Calculated properties

compound	space group	system	method	remark	result	measured
Hf₂ZrTiN₄	Cmmm, No. 65	under 2 GPa	PBEsol	-	volume 10.9 Å³/atom	-
Al₂Cu	Immm, No. 71	-	PBEsol	-	volume 14.5 Å³/atom	Al2Cu (I4/mcm): volume = 14.96 Å³/atom (diffraction)
PbSnI₆	R3, No. 146	-2.4% [112̄0] uniaxial strain, lateral dimensions fixed	PBE0@PBE	-	theoretical smallest direct gap 2.052 eV	-
Hf	P6/mmm	-	LDA (VWN)	-	density of states within about 0.2 eV of the Fermi level 0.890 states/eV per atom	-
anatase TiO₂	-	-	PBEsol	-	volume 11.3 Å³/atom	volume = 12.01 Å³/atom (diffraction)
hcp Ni	P6₃/mmc, No. 194	-	LDA	-	net magnetic moment 0.62 μB/atom	Ni (fcc, Fm-3m): saturation moment per atom = 0.61 μB (0 K)
Ga₂B₂N₃P	Pmm2, No. 25	-	LDA	-	formation energy -0.21 eV/atom	-
W₂CGe	P6₃/mmc, No. 194	-	rVV10	-	density of states within about 0.2 eV of the Fermi level 0.474 states/eV per atom	-
CdCrBO₄	Ccc2, No. 37	-	PBE+U	-	lattice constant a 8.386 Å; lattice constant b 15.73 Å; lattice constant c 5.762 Å	-
InGa₃AlSb₅	R3m, No. 160	-	PET-OMAD-S+D3(BJ) (machine-learned potential)	-	bulk modulus 52 GPa	-
B1 PbTe	-	under uniaxial strain of +1.2% in the [001] direction	GFN1-xTB (tight binding)	-	energy relative to the unstrained cell 4.187 meV/atom; uniaxial stress, positive in tension 3.604 GPa	-
Mg₃CuCl₈	-	2D form	PBE	-	lattice constant a 6.239 Å; lattice constant b 7.322 Å; mean distance to the nearest neighbour 2.462 Å; height between the outermost atoms 2.797 Å; shortest distance from Mg to its first shell of neighbours 2.487 Å; longest distance from Mg to its first shell of neighbours 2.547 Å	-
Hf₂TaNbN₄	P3m1, No. 156	P3m1 ordering, 10% unlike pairs	PBEsol	-	density of states within about 0.4 eV of the Fermi level 0.299 states/eV per atom; energy relative to the P3m1 order with 20% unlike pairs 8.749 meV/atom	-
Ga₃Al₂BN₆	P3m1, No. 156	-	PET-OMAD-S (machine-learned potential)	-	bulk modulus 202 GPa	-
GeSi2O6	C222	-1% biaxial strain in the (100) plane	PBEsol	doubtful	shortest distance from Ge to its first shell of neighbours 1.746 Å; longest distance from Ge to its first shell of neighbours 1.746 Å	-
BaMgOS	Cmcm, No. 63	-	PBEsol	-	mean electron effective mass 0.49 m_e	-
Ba₂FeNbO₆	P4/mmm, No. 123	-2% (001) biaxial strain	PBEsol	-	density of states within about 0.2 eV of the Fermi level 0.230 states/eV per atom; spin polarisation near the Fermi level -47.43 %; largest spin moment on one atom 3.176 μB; energy relative to the unstrained cell 10.87 meV/atom; mean in-plane stress, positive in tension -6.456 GPa	-
HgS	P6₃mc, No. 186	-	r2SCAN	-	volume 26.3 Å³/atom	HgS (F-43m): volume = 25.05 Å³/atom (diffraction)
Zn₃In₂O₆	R3m, No. 160	-	PBEsol	-	hole mass (harmonic mean over directions) 0.697 m_e	-
Ba₂NbTiO₆	P4/mmm, No. 123	-	MACE-MPA-0 (machine-learned potential)	-	bulk modulus 158 GPa	-
GaAlP₂	R3m, No. 160	-	PBE+D3(BJ)	without LO-TO splitting	highest zone-center phonon frequency 447 cm-1	-
tetragonal WSi₂	-	-0.5% (100) biaxial strain	PBEsol	-	lowest optical phonon at the zone centre (negative if imaginary) 266.3 cm⁻¹	-
Ni₃S₄	Fd3̄m, No. 227	-2.4% (001) biaxial strain	r2SCAN	-	density of states within about 0.4 eV of the Fermi level 0.508 states/eV per atom	-
SrFCl	P4/nmm, No. 129	cell parameters taken from BaFCl	GLLB-SC	-	theoretical band gap 9.47 eV	-